First-principles data

[optB86b-vdW] Ge2SSe (Pmc21), sheet, 3 layers: computed minimum vertical band gap = 1.121 eV; vs observed: bulk Ge2SSe (alloy, Pnma): smallest direct gap = 1.38 eV (polarised absorption and photoreflectance)
[PBE0@PBE] rhombohedral GeS (R3m, No. 160), 2D form, 3 layers: computed minimum vertical band gap = 2.572 eV; vs observed: bulk GeS (Pnma): smallest direct gap = 1.59 eV (single crystal, 295 K, photoreflectance)
[HSE06@PBE] orthorhombic InS (Pnnm): computed minimum vertical band gap = 2.245 eV; vs observed: smallest direct gap = 2.58 eV (orthorhombic, single crystal, 10 K, optical absorption)
[DFT (PBEsol)] (0001)-oriented hexagonal Ga₃NO₃ surface (P6₃/m, No. 176), 7.8 Å film: computed minimum vertical band gap = 0.720 eV
[PBE0@PBE] (110)-oriented chalcopyrite AgGaS₂ surface (I-42d, No. 122), 10.0 Å film: computed minimum vertical band gap = 3.596 eV; vs observed: bulk AgGaS2 (I-42d): band gap = 2.7 eV (300 K, thermal gap)
[HSE06@PBE] (11-20)-oriented rhombohedral F₄InNa surface (R-3m, No. 166), 7.8 Å film: computed minimum vertical band gap = 6.465 eV
[DFT (PBE)] chalcopyrite CdGeAs2 (I-42d), (110) surface, 8.6 Å film: computed minimum vertical band gap = 0.822 eV; vs observed: bulk CdGeAs2 (chalcopyrite, I-42d): band gap = 0.53 eV (298 K)
[DFT (PBE)] (11-20)-oriented α-AlLiO₂ surface (R-3m, No. 166), 8.5 Å film: computed minimum vertical band gap = 3.526 eV
[optB86b-vdW] HfPtS4 (P2/m), sheet, 3 layers (remark: doubtful: the cells may differ in a second way, such as a distortion that only some of them made, so their differences needn't come from the stated change): computed minimum vertical band gap = 1.056 eV
[HSE06@PBE] monoclinic ordered SnS₁.₅Se₀.₅ (Cm, No. 8), 2D form, 1 layer: computed minimum vertical band gap = 1.854 eV
[HSE06@PBE] (100)-oriented tetragonal Li₃PS₄ surface (I-42m, No. 121), 14.0 Å film: computed minimum vertical band gap = 3.139 eV
[DFT (PBE)] (110)-oriented cubic AgNaO surface (F-43m, No. 216), 4.0 Å film: computed minimum vertical band gap = 1.512 eV
[DFT (r2SCAN)] (100)-oriented tetragonal O₄PSc surface (I-4, No. 82), 8.6 Å film: computed minimum vertical band gap = 3.178 eV
[SCAN] (11-20)-oriented trigonal Al₂As₃In surface (P3m1, No. 156), 8.3 Å film: computed minimum vertical band gap = 1.686 eV
[DFT (LDA)] Hg2ZnS2Se (P3m1), (11-20) surface, 4.2 Å film: computed minimum vertical band gap = 1.609 eV
[hybrid DFT (HSE06)] Al5PAs4 (I-4m2), (100) surface, 6.0 Å film: computed minimum vertical band gap = 1.133 eV